Calculated properties

CoPtAsO6 (P-31c)
functional: r2SCAN+U
remark: the magnetic order is undecided
site magnetic moment (max.): 2.73 Bohr magnetons
magnetisation μ0M: 0.50 T
modulus of the electron spin polarization P(EF): 96 %
energy by which FM order is favored over the best competing order: 2 meV per magnetic atom

Ba9Ca3La4Fe8O30 (P1)
functional: r2SCAN+U
remark: the magnetic order is undecided
total magnetic moment per atom: 0.37 μB per atom

Sc5Zr3N8 (R-3m)
functional: r2SCAN
mean atomic volume: 11.6 A^3/atom

R-Nb2O5, temperature: 300
functional: HSE06
lattice thermal conductivity (LTC) along the highest-LTC direction, HSE06-BTE, 300 K: 11.96 W m⁻¹ K⁻¹
Tr(κL)/3 of the isotope-pure crystal at 300 K from the phonon Boltzmann equation with HSE06: 10.23 W m⁻¹ K⁻¹
4ph share of the total scattering rate of heat-carrying phonons at 300 K (HSE06 phonon BTE): 8.1 %
phonon MFP at 50% of cumulative κL at 300 K from the HSE06 Boltzmann transport equation: 28.0 nm
a-axis lattice thermal conductivity at 300 K (BTE, HSE06): 8.07 W m⁻¹ K⁻¹
bb component of the lattice thermal conductivity tensor at 300 K (BTE with HSE06 force constants): 11.96 W m⁻¹ K⁻¹
experiment: Nb2O5 (amorphous): thermal conductivity = 1 W/(m K) (film, 298 K, before heating, picosecond thermoreflectance)

TbCu4Al8 (I4/mmm)
functional: r2SCAN
mean atomic volume: 15.0 A^3/atom

LaGaSe2 (Pm)
functional: strained cells' stresses (r2SCAN)
longitudinal modulus used as AMSET input: 113 GPa

B2 NiGa (Pm-3m)
functional: r2SCAN
mean atomic volume: 11.9 A^3/atom
experiment: volume = 12.02 Å³/atom (diffraction)

ZnBeSi2N4 (Pc), temperature: 300, grain: 20
functional: Boltzmann equation in the hybrid HSE06
HSE06-BTE ⟨κl⟩ at 300 K: 37.14 W m⁻¹ K⁻¹
lowest directional lattice thermal conductivity at 300 K from the Boltzmann transport equation with HSE06: 32.82 W m⁻¹ K⁻¹
ratio of largest to smallest principal lattice thermal conductivity at 300 K from the phonon Boltzmann equation at the HSE06 level: 1.27
HSE06 mean relative line width of the phonon modes at 300 K from the Peierls-Boltzmann equation: 0.44 %
relative weight of the Wigner coherence term in κ_lat at 300 K (BTE with the HSE06 hybrid functional): 0.55 %
HSE06 mean lattice thermal conductivity κ_lat at 300 K including boundary scattering in 20 nm grains: 6.33 W m⁻¹ K⁻¹

WMo2O6 (P42/mnm)
functional: r2SCAN+U
mean atomic volume: 11.9 A^3/atom

A15 Mo3Pt (110) (Pm-3n)
functional: r2SCAN
surface energy: 3.01 J/m2

Fe5Ga3 (Cmmm)
functional: revTPSS
calculated band gap Eg: 0.00 eV

MnFe3 (Pm-3m)
functional: r2SCAN
site magnetic moment (max.): 3.72 Bohr magnetons
magnetisation μ0M: 0.71 T
modulus of the electron spin polarization P(EF): 86 %
energy by which FM order is favored over the best competing order: -23 meV per magnetic atom